With revTPSS, we obtain for tetragonal Pb2SbNbO6 (space group P4/mmm) a calculated electronic band gap of 0.00 eV.
With LDA, we obtain for HfSnSe3Te (space group Cm) (+3% biaxial strain in the (100) plane) a calculated electronic band gap of 0.00 eV.
Calculations on Mn3FeGe4 (space group R3) (at 2 GPa) with GGA-PBE yield a calculated electronic band gap of 0.00 eV.
With LAK, we obtain for hexagonal BeAgSb (space group P63mc) a calculated electronic band gap of 0.00 eV.
Calculations on tetragonal Al4Ba (space group I4/mmm) with r2SCAN+D3(BJ) yield a calculated electronic band gap of 0.00 eV.
Calculations on orthorhombic GaMg10As (space group Amm2) with r2SCAN+rVV10 yield a calculated electronic band gap of 0.00 eV.
Calculations on cubic PtCs2Cl6 (space group Fm-3m) (+1.5% uniaxial strain along [001]) with r²SCAN yield a calculated electronic band gap of 2.27 eV. When unstrained PtCs2Cl6 (Fm-3m) is measured, the optical gap is 2.16 eV (powder).
With GGA-PBE, we obtain for monoclinic Al5Co4NbTi2 (space group Pm) (-0.75% biaxial strain in the (100) plane) a calculated electronic band gap of 0.00 eV.